Simulation summary

Zr3S2Se4 in P3m1, trigonal by rVV10 -> bulk elastic modulus 37 GPa
LiGaO2 in I-42d, tetragonal by r2SCAN -> calculated minimum direct energy gap 3.899 eV; vs measured: LiGaO2 (Pna21): band gap = 5.6 eV (powder, optical band gap)